Computed values

When ilmenite-type CdGeO3 is calculated with DFT-r2SCAN, the net magnetic moment μ is 0.00 μB/atom.
When Tl2HgSnSe4 in I-42m is calculated with DFT-r2SCAN, the heat of formation is -0.44 eV/atom.
We ran DFT-HSE06 on nickel oxide (Ni6O7) in P-1, No. 2 and found that its calculated VBM–CBM gap is 1.91 eV.
We ran DFT-HSE06 on thallium sulfide (Tl2S3) in Cc, No. 9 and found that its calculated VBM–CBM gap is 1.79 eV.
When kesterite Cu2ZnSiTe4 is calculated with DFT-r2SCAN, the net magnetic moment μ is 0.00 μB/atom.
When cubic InN is calculated with DFT-r2SCAN, the volumetric mass density is 6.85 g/cm3, the energy relative to the most stable decomposition products is 13 meV per atom, the energy of cohesion is 3.68 eV/atom and the DOS(E_F) is 0.00 per eV per atom. In experiments on it, the density is 6.97 g/cm³ (cubic, X-ray). In experiments on InN (P63mc), the cohesive energy is 3.86 eV per atom (heats of formation).
We ran r2SCAN+rVV10 on Mo2SeS3 in P3m1, No. 156 and found that its calculated VBM–CBM gap is 0.80 eV. Measurements on Mo2SeS3 (alloy, P63/mmc) find an optical gap of 1.79 eV (1 layer, photoluminescence).
When sodium cadmium arsenide (NaCdAs) in P4/nmm, No. 129 is calculated with DFT-r2SCAN, the shear modulus of elasticity is 19 GPa and the tensile modulus is 49 GPa.